DFT results

| Formula | Symmetry | System | Theory | Remark | Result | expt. |
|---|---|---|---|---|---|---|
| Ba2TiRuO6 | #123 | - | PBEsol | - | ΔEf -2.60 eV/atom | - |
| D03 TaW3(110) surface | - | 9.0-Å-thick slab | PBE | doubtful: it includes the strain energy of another functional's geometry | surface energy σ 3.16 J/m2 | - |
| alpha-quartz silica(0001) surface | - | 12.7-Å-thick slab | PBEsol | - | E_vac − E_CBM 4.62 eV | SiO2 (amorphous): electron affinity 0.9 eV (298 K) |
| TiTaAl6 | #65 | vanadium incorporated on the Ta sublattice, substitution level 1/4 | r2SCAN | - | unit-cell parameter a 5.392 Å; b 8.518 Å; lattice parameter c 5.392 Å; average distance from the impurity site to the 12 nearest atoms 2.777 Å; per-atom volume change ΔV/V0 -0.991 % | - |
| Au | Fm-3m | - | r2SCAN | - | DOS within ~0.4 eV of EF 0.289 states/eV per atom; modulus of rigidity (Hill average) 18.70 GPa; Young's modulus E in the Hill approximation 53.94 GPa; elastic tensor component C11 170.0 GPa; elastic tensor component C12 147.7 GPa; elastic tensor component C44 26.50 GPa | shear modulus 27 GPa, Young's modulus 81 GPa (fcc), C11 186 GPa (fcc), C12 163.1 GPa (fcc, 298 K), C44 43.6 GPa (single crystal, 298 K) |
| fcc nickel(001) surface | - | 10.6-Å-thick slab | PBE | - | spin polarisation near the Fermi level -80.54 %; maximum local spin moment 0.760 μ_B | - |
| FeCu5PtNi | #38 | - | EAM (force field) | - | mean atomic volume 11.7 Å^3/atom | - |
| ilmenite-type MnNiO3(0001) surface | - | 18.2-Å-thick slab | PBEsol | not the ground state | E_vac − EF 5.07 eV | - |